{"compound": "Mg4NiRhRu2Sb4", "space_group": "I222", "method": "PBEsol", "formation energy from the elements [eV atom⁻¹]": -0.4}
{"compound": "URe2", "space_group": "P6_3/mmc", "system": "under uniaxial strain of +2% in the [0001] direction", "method": "r²SCAN", "density of states within about 0.4 eV of the Fermi energy [states/eV per atom]": 1.642, "longitudinal stress in uniaxial tension (+) or compression (−) [GPa]": 3.358}
{"compound": "MnCr2SiSe6", "space_group": "R3", "system": "(0001) biaxial strain, ε = -1%", "method": "r²SCAN", "cell volume per atom [Å^3/atom]": 20}
{"compound": "PbO2", "space_group": "C2/m", "method": "PBEsol", "cell volume per atom [Å^3/atom]": 15, "observed": "PbO2 (P42/mnm): volume 13.88 Å³/atom (diffraction)"}
{"compound": "Y2Pt4PbGa", "space_group": "P-3m1", "method": "PBEsol", "calculated energy gap [eV]": 0.0}
{"compound": "MgCdHgS3", "space_group": "C222_1", "method": "HSE06", "calculated energy gap [eV]": 2.1}
{"compound": "ordered Zr0.5Ti1.5CoPb", "space_group": "Pm", "method": "PET-OMat-S (machine-learned potential)", "remark": "without LO-TO splitting", "highest phonon wavenumber at q = 0 (without LO–TO splitting) [cm^-1]": 269}
{"compound": "MgZnBiSbN4", "space_group": "Pc", "system": "(001) biaxial strain, ε = +2%", "method": "HSE06", "calculated energy gap [eV]": 1.8}
{"compound": "TeP2O6F2", "space_group": "P-3", "system": "(0001) biaxial strain, ε = +1%", "method": "r2SCAN+D3(BJ)", "strain-induced change in total energy [meV/atom]": 0.173, "average of the two in-plane principal stresses (tension taken as positive) [GPa]": 0.451}
{"compound": "Rb2KAu3Bi2", "space_group": "R-3m", "method": "PET-OMat-S (machine-learned potential)", "remark": "without LO-TO splitting", "highest phonon wavenumber at q = 0 (without LO–TO splitting) [cm^-1]": 149}
{"compound": "NiIrSn8", "space_group": "C222", "method": "LAK", "remark": "doubtful: it includes the strain energy of another functional's geometry", "formation energy from the elements [eV atom⁻¹]": 0.1}
{"compound": "urea (CH4N2O)", "system": "at a pressure of 4 GPa", "method": "r2SCAN+D3(BJ)", "cell volume per atom [Å^3/atom]": 8, "observed": "CH4N2O (P-421m) at ambient pressure: volume 9.11 Å³/atom (293 K, diffraction)"}